Calculated properties

GGA-PBE gives the (100) surface of HfZr5N6 (C2/m) (6.9 Å film) a surface energy of 1.4 J/m2. DFT-LDA predicts that a sheet of WTe2 (Pmn21) (1 layer) has a density of states within about 0.2 eV of the Fermi level of 0.173 states/eV per atom. r²SCAN predicts that CdPbSnS3 (Pm) has a formation energy of -0.6 eV/atom. GGA-PBEsol gives the (111) surface of bcc Fe (Im-3m) (4.0 Å film) a work function of 4.0 eV. Experimentally, it has a work function of 4.81 eV (bcc, single crystal, (111) face, photoemission). rev-vdW-DF2 predicts that ZrSn2S3Se3 (Cm) (remark: doubtful: the gap is so narrow that the bands may be inverted) has a mean electron effective mass of 0.73 m_e. GGA-PBEsol predicts that orthorhombic Ti3Sn has a lattice constant a of 5.696 Å, a lattice constant b of 10.39 Å, a lattice constant c of 4.693 Å, a density of 6.272 g/cm³, a mean distance to the nearest neighbour of 2.797 Å and a shortest distance between two atoms of 2.746 Å. Experiment gives Ti3Sn (Cmcm) a = 5.87, b = 10.37, c = 4.76 Å (93 K, powder X-ray diffraction, on the paper's own axes). Experiment gives Ti3Sn (P63/mmc) a density of 6 g/cm³. rev-vdW-DF2 predicts that Nb2W2S3Se4Te (Cm) has a density of states within about 0.4 eV of the Fermi level of 0.519 states/eV per atom and an energy of mixing from W4S3Se4Te and Nb4S3Se4Te in the Cm structure of 0.381 meV/atom. PBE+D3(BJ) gives a sheet of Cd2ZnCl6 (C2/m) (1 layer) a cleavage energy of 0.2 J/m2. WC predicts that substitutional Ge on the As site (Ge_As) (site 1 of 3) in Ga4PAs3 (Pm) (16.7% Ge) has a theoretical widest gap near the Fermi level of 0.280 eV and a theoretical gap between filled and empty levels of 0.000 eV. Experimentally, Ga4PAs3 (alloy, F-43m) has a band gap of 1.72 eV (film, photoluminescence). rev-vdW-DF2 predicts that substitutional P on the Ge site (P_Ge) (site 1 of 3) in Si4Ge3Sn (P3m1) (1 in 12) has a density of states within about 0.4 eV of the Fermi level of 0.166 states/eV per atom. PET-OMAD-S (machine-learned potential) gives Ga2CS (R3m) (remark: without LO-TO splitting) a highest zone-center phonon frequency of 621 cm-1. DFT-LDA gives a neutral C-site vacancy (V_C) (site 5 of 5) in TiSi4C5 (R3m) (40-atom cell) a theoretical widest gap near the Fermi level of 0.674 eV and a theoretical gap between filled and empty levels of 0.000 eV.